Calculated properties

Q: What does r2SCAN+rVV10 give for SbKr$_3$F$_{11}$ (space group P$\bar{1}$, no. 2)?
A: The volume is 16.3 Å³/atom.

Task: estimate the r2SCAN+rVV10 result for C$_{11}$H$_{15}$N$_3$OS (space group P$\bar{1}$, no. 2).
Answer: volume 9.2 Å³/atom

Q: What does DFT-r2SCAN give for La4ZnGe3 (space group Pmm2)?
A: The volume is 27.3 Å³/atom.

Q: What does DFT-r2SCAN give for ScMn$_{11}$B (space group P1, no. 1)?
A: The volume is 14.0 Å³/atom.

Task: estimate the DFT-r2SCAN result for Ca$_5$Pt (space group Pnma, no. 62).
Answer: volume 35.0 Å³/atom

Q: What does DFT-r2SCAN give for Hf$_6$GaAs$_2$ (space group P$\bar{6}$2m, no. 189)?
A: The volume is 19.3 Å³/atom.

Q: What does DFT-r2SCAN give for Sc2Ni5As3 (space group Cmc21)?
A: The volume is 13.8 Å³/atom.

Q: What does DFT-r2SCAN give for Mg$_6$Cu$_{16}$Si$_7$ (space group Fm$\bar{3}$m, no. 225)?
A: The volume is 13.4 Å³/atom.
In the lab, it shows a volume of 13.63 Å³/atom (diffraction).

Task: estimate the DFT-r2SCAN result for Na$_3$PbIn$_3$O$_8$ (space group R$\bar{3}$m, no. 166).
Answer: volume 13.5 Å³/atom

Task: estimate the DFT-r2SCAN result for K2AgIn3F12 (space group R-3m).
Answer: volume 17.4 Å³/atom

Q: What does DFT-r2SCAN give for Na$_3$Ca$_2$NbO$_6$ (space group Fddd, no. 70)?
A: The volume is 12.7 Å³/atom.

Task: estimate the DFT-r2SCAN result for LaHfGe3 (space group P63/mmc).
Answer: volume 21.9 Å³/atom

Task: estimate the DFT-r2SCAN result for Sr$_2$Ir$_3$InSn$_4$ (space group P$\bar{4}$m2, no. 115).
Answer: volume 23.4 Å³/atom

Q: What does DFT-r2SCAN give for RbPu(SO$_4$)$_2$ (space group P2/c, no. 13)?
A: The volume is 15.5 Å³/atom.

Q: What does DFT-r2SCAN give for Hf$_2$InN (space group R3m, no. 160)?
A: The volume is 16.8 Å³/atom.

Task: estimate the DFT-r2SCAN result for CuPSe (space group Pnma, no. 62).
Answer: volume 19.3 Å³/atom

Q: What does DFT-r2SCAN give for Zr3Ru4In (space group R-3m)?
A: The volume is 17.0 Å³/atom.

Q: What does r2SCAN+rVV10 give for Ag2SnTe2 (space group Pm)?
A: The volume is 27.8 Å³/atom.

Task: estimate the DFT-r2SCAN result for ScNi$_2$Au (space group P4/mmm, no. 123).
Answer: volume 14.1 Å³/atom

Q: What does DFT-r2SCAN give for K$_2$Cd$_2$PoO$_6$ (space group C2/m, no. 12)?
A: The volume is 16.4 Å³/atom.

Task: estimate the r2SCAN+rVV10 result for CsLi$_2$Br$_3$ (space group Pbcn, no. 60).
Answer: volume 30.0 Å³/atom

Task: estimate the DFT-r2SCAN result for Na$_2$UHfSe$_4$ (space group P2/m, no. 10).
Answer: volume 24.3 Å³/atom

Q: What does DFT-r2SCAN give for Ca2La7 (space group P-31m)?
A: The volume is 40.0 Å³/atom.

Task: estimate the DFT-r2SCAN result for Ti$_2$CoIn (space group C2/m, no. 12).
Answer: volume 16.7 Å³/atom